Simulation summary

trigonal Zn₄S₃Se in P3m1, trigonal, (11-20) plane strained biaxially by +1.5% | HSE06@PBE | computed electronic band gap 2.5 eV
WMo6C7 in P-6m2, at 6 GPa | GGA-PBEsol | V/N 10 Å^3/atom
WTeO6 in P4mm | GGA-PBEsol | electron band mass 0.32 m_0
rhombohedral SiGe in R-3m, rhombohedral, (0001) plane strained biaxially by +0.75% | MACE-MPA-0 (machine-learned potential) | E(ε) − E(0) 1.353 meV/atom | mean in-plane stress σ_∥ (positive = tensile) 1.313 GPa
PdPtSe₂S₂, atomically thin sheet, +0.5% uniaxial strain along the shortest lattice vector | GGA-PBE (remark: doubtful) | EA 4.4 eV
diamond cubic Si in Fd-3m | GGA-PBE | V/N 20 Å^3/atom; vs lab value: volume = 20.02 Å³/atom (298 K, diffraction)
InGa3N4 in P-4m2, +2.4% biaxial strain in the (001) plane | SevenNet-l3i5 (machine-learned potential) | V/N 13 Å^3/atom
HfWN2 in P-6, +0.8% biaxial strain in the (0001) plane | GGA-PBE | out-of-plane strain normal to (0001) -0.393 %
trigonal Al₂InSb₃ in P3m1, trigonal | HSE | computed electronic band gap 1.4 eV
ScBSe3 in I-4m2 | PET-MAD-S 1.6 (machine-learned potential) | E_f -0.8 eV per atom
tetragonal AlSiGeTaO₈ in I-4m2, tetragonal, (001) plane strained biaxially by -0.5% | LDA (remark: doubtful) | reciprocal of the direction-averaged inverse hole effective mass 1.389 m_0
double perovskite TiCa₂SiO₆ | r²SCAN | computed electronic band gap 2.8 eV
monoclinic HgCd₃Se₄ in Cm, monoclinic | HSE | computed electronic band gap 0.8 eV
Li3PS4 in I-42m, +1% uniaxial strain along [110] | RPBE+D3 | computed direct gap E_g,dir 2.913 eV
monoclinic PtHfS₂Se₂ in C2/m, monoclinic | PBE+D3(BJ) | lattice constant a 12.41 Å | lattice parameter b 3.659 Å | unit cell dimension c 5.998 Å | theoretical density 7.843 g/cm^3 | mean nearest-neighbour distance 2.485 Å | lattice parameter β (conventional cell) 112.1 degrees
hexagonal NbTiN₂ in P-6m2, hexagonal | SevenNet-l3i5 (machine-learned potential) | V/N 10 Å^3/atom